Computed values

Sr7H12Br2 in P-6, neutral bromine vacancy defect (23-fold site), periodic cell with 63 atoms; HSE06; calculated widest gap in the density of states around E_F: 2.712 eV; calculated gap between the highest occupied and lowest unoccupied levels: 1.089 eV; net spin magnetic moment per cell: 1 μ_B; maximum site-projected spin moment: 0.013 μ_B
MnFePtAl3 in I4/mmm; BEEF-vdW (remark: doubtful: it includes the strain energy of another functional's geometry); E_f: -0.5 eV atom⁻¹
BaCuGa2 in Cmcm, (001) face, 10.6 Å thick; SOGGA (remark: doubtful); electronic density of states near the Fermi level (within about 0.2 eV): 0.588 states/eV per atom
MnSe2O5 in C2/c, (001) face, 7.6 Å thick; HISS; EA: 2.3 eV
ZrSi2 in C2/c, vanadium replacing zirconium, 1/10 substitution; r²SCAN; electronic density of states near the Fermi level (within about 0.4 eV): 0.308 states/eV per atom
Ge5Se6 in C2/m, neutral germanium vacancy defect (site 1 of 3), supercell of 33 atoms, under germanium-rich conditions; SG4 (remark: doubtful: it includes the strain energy of another functional's geometry); E_f: 1.1 eV
ScInSe2 in R3m, (11-20) surface, 5.7 Å film; r²SCAN; ionization energy: 5.0 eV
ordered Mg2.5Zn0.5N2 in Pmmn; r²SCAN; lattice parameter along the a axis: 6.704 Å; lattice parameter b: 7.053 Å; c: 5.134 Å
Ga3NPSb in Imm2, (100) face, 5.5 Å thick; GGA-PBEsol; electronic density of states near the Fermi level (within about 0.2 eV): 0.209 states/eV per atom
AgGaP2Se6 in P-31c; optPBE-vdW; calculated lowest direct band-gap energy E_dir: 0.452 eV [measured: AgGaP2Se6 (α, orthorhombic, Pbca): band gap = 2.6 eV]
TaNb5C3 in R3, titanium replacing tantalum, 1/4 substitution; r²SCAN; lattice parameter along the a axis: 5.415 Å; c: 14.92 Å; mean distance between the dopant and its 3 nearest neighbours: 2.167 Å; relative change in volume per atom: -0.240 %
stannite Cu2HgSnS4; HSE06; calculated widest gap in the density of states around E_F: 0.848 eV; calculated gap between the highest occupied and lowest unoccupied levels: 0.848 eV [measured: optical gap = 0.9 eV (at an unstated temperature)]
ordered Hf0.2Zr0.8C in C2/m, neutral carbon vacancy defect (site 1 of 3), 30-atom simulation cell, with respect to the elemental phases; BEEF-vdW (remark: doubtful: it includes the strain energy of another functional's geometry); E_f: 0.9 eV
VAlF5 in Immm, (001) face, 3.8 Å thick; PBEsol+U; calculated band gap: 2.1 eV
Ge5Si2C in Pm, neutral carbon vacancy defect, 32-atom simulation cell, with respect to the elemental phases; HSE06 (remark: doubtful: it includes the strain energy of another functional's geometry); E_f: -0.4 eV
TiNiSi4 in C2/m, neutral nickel on the silicon site (next to 1 Ni, 3 Si and 3 Ti), periodic cell with 36 atoms; r²SCAN; mean radial shift ⟨Δr⟩ of the defect's first neighbours (negative if inward): -0.044 Å; maximum atomic displacement in the host lattice: 0.119 Å
Cs2NbCl4I2 in I4/mmm, (100) surface, 7.7 Å film; PET-OMat-S (machine-learned potential); surface energy γ: 0.0 J/m^2
ordered IrSbSe0.5S0.5 in P2_1; PET-OMAD-S (machine-learned potential); polycrystalline shear modulus in the Voigt-Reuss-Hill approximation: 85.89 GPa; modulus of elasticity (Hill average): 214.4 GPa; maximum phonon frequency at Γ (simulation cell): 354.4 cm-1; formation energy referenced to the P213 phases of IrSbSe and IrSbS: 10.24 meV/atom; Poisson's ratio (Hill): 0.248; longitudinal wave speed c_L in a polycrystal: 4.877 km/s
Cs2PbBr4 in C2/m; GGA-PBEsol; compression modulus: 16 GPa
MnCo3Ga2 in Cmmm, neutral cobalt vacancy defect (14-fold site), periodic cell with 24 atoms; r2SCAN+rVV10; electronic density of states near the Fermi level (within about 0.4 eV): 0.597 states/eV per atom; spin polarization ratio near the Fermi energy: -8.55 %; net spin magnetic moment per cell: 23.11 μ_B; maximum site-projected spin moment: 3.527 μ_B
Cu2ZnO4 in R3m, neutral copper vacancy defect (6-fold site), periodic cell with 28 atoms; r2SCAN+rVV10; electronic density of states near the Fermi level (within about 0.4 eV): 0.706 states/eV per atom
LaTiO3 in R-3c, neutral oxygen vacancy defect, periodic cell with 30 atoms; PBEsol+DMFT; max. long-lived d moment (PM state): 0.396 μ_B; largest instantaneous d-shell magnetic moment: 1.371 μ_B
Ta2W2S3Se5 in P3m1; rVV10; electronic density of states near the Fermi level (within about 0.4 eV): 0.359 states/eV per atom
Li3LaAs2, (10-10)-oriented film, roughly 11 angstroms thick; HSE06; EA: 3.4 eV